## monoclinic Ge2 O3 Zn1 (C2/m)
r²SCAN results
direction-averaged hole mass mh (harmonic mean): 1.197 m0

## cubic rhodium monogermanide (Pm-3m)
PBE results
electronic density of states near the Fermi level (within about 0.2 eV): 1.194 states/eV per atom
mean carrier speed at the Fermi energy: 3.351 10⁵ m/s

## tetragonal Co1 Mn1 Mo1 Sc1 (P4mm)
LDA results
electronic density of states near the Fermi level (within about 0.2 eV): 1.095 states/eV per atom
mean carrier speed at the Fermi energy: 1.684 10⁵ m/s
spin polarisation near the Fermi level: 41.05 %
maximum local spin moment: 0.712 Bohr magnetons

## cubic Ge1 In3 (Fm-3m)
PBEsol results
remark: doubtful
electronic density of states near the Fermi level (within about 0.2 eV): 0.386 states/eV per atom

## YAlO3 (Cm)
MACE-MPA-0 (machine-learned potential) results
remark: without LO-TO splitting
highest-frequency Γ mode without LO–TO splitting: 724 cm⁻¹

## cubic perovskite lanthanum aluminium oxide
PBE results
theoretical band-gap energy: 3.33 eV
experimental value: LaAlO3 (R-3c): band gap = 5.6 eV (single crystal, optical measurement)

## K6NbVSe8 (R3)
PET-MAD-S 1.6 (machine-learned potential) results
elastic modulus C44: 8.83 GPa
Poisson's ratio (Voigt–Reuss–Hill average): 0.367
longitudinal wave speed cL in a polycrystal: 2.727 km s⁻¹
polycrystalline shear wave velocity: 1.248 km s⁻¹
elastic Debye temperature θD: 132.0 K

## c-elemental silicon
PET-OMat-S (machine-learned potential) results
Vickers hardness predicted by an empirical model: 9.032 GPa
longitudinal wave speed cL in a polycrystal: 8.528 km s⁻¹
polycrystalline shear wave velocity: 5.118 km s⁻¹
elastic Debye temperature θD: 616.7 K
experimental value: Knoop hardness = 11.28 GPa (cubic, 298 K), longitudinal speed of sound = 9.04 km/s, transverse speed of sound = 5.84 km/s (approximate, anisotropic), Debye temperature = 647 K (calorimetric, low-temperature limit, T to 0 K)

## tetragonal ordered Sn₀.₅Ge₀.₅N (I-42d), pressure: 9 GPa
PBE results
lattice parameter a: 5.574 Å
cell parameter along the c axis: 7.018 Å
calculated density: 6.681 g/cm^3
average nearest-neighbour interatomic distance: 2.033 Å
shortest Ge–neighbor distance in the first coordination shell: 1.874 Å
first-shell Ge bond distance (max.): 1.874 Å

## HfTi2N3 (P-3m1)
PET-MAD-S 1.6 (machine-learned potential) results
volume per atom: 10.3 A^3/atom

## Rb2GeSe3 (C2/m), -0.8% uniaxial strain along [001]
PBEsol results
direction-averaged hole mass mh (harmonic mean): 1.452 m0
strain energy Es: 0.251 meV atom⁻¹
uniaxial stress (+ tensile, − compressive): -0.166 GPa

## AgH4YO4 (P2/m)
PBE+D3(BJ) results
calculated density: 4.146 g/cm^3
average nearest-neighbour interatomic distance: 1.253 Å
lattice parameter a: 4.720 Å
b-axis lattice constant: 3.598 Å
cell parameter along the c axis: 6.247 Å
interaxial angle β in the conventional cell: 91.56 °